* orthorhombic SbF3 (space group Cmcm): DFT-r2SCAN (remark: doubtful: two programs disagree under PBEsol) volume 14.8 Å³/atom; vs experiment: SbF3 (Ama2): volume = 16.76 Å³/atom (diffraction)
* monoclinic La6SbAs3Se2 (space group C2): PET-OMAD-S (machine-learned potential) volume 29.3 Å³/atom
* CaZrIr2Al (space group I-4m2): r2SCAN+D3(BJ) volume 19.9 Å³/atom
* triclinic YCdRbBr3Cl3 (space group P1): DFT-PBEsol volume 34.3 Å³/atom
* AgAt (space group F-43m): DFT-PBEsol volume 36.5 Å³/atom
* cubic SnSr6O8 (space group Fm-3m): DFT-PBEsol volume 17.2 Å³/atom
* Co4SbAs3S4 (space group P1): PET-OMat-S+D3(BJ) (machine-learned potential) volume 14.5 Å³/atom
* cubic TaFeBa2O6 (space group Fm-3m): DFT-HSE06 (remark: not the ground state) volume 13.3 Å³/atom
* trigonal Sn6STe5 (space group P-3m1), -1.5% (10-10) biaxial strain: DFT-PBEsol volume 29.2 Å³/atom
* rhombohedral Al2Cd3Te6 (space group R3): MACE-MPA-0 (machine-learned potential) volume 36.0 Å³/atom
* trigonal Zn2Pt (space group P-3m1): DFT-HSE06 volume 14.9 Å³/atom
* trigonal PbSi4C4Sn (space group P3m1): DFT-r2SCAN volume 14.6 Å³/atom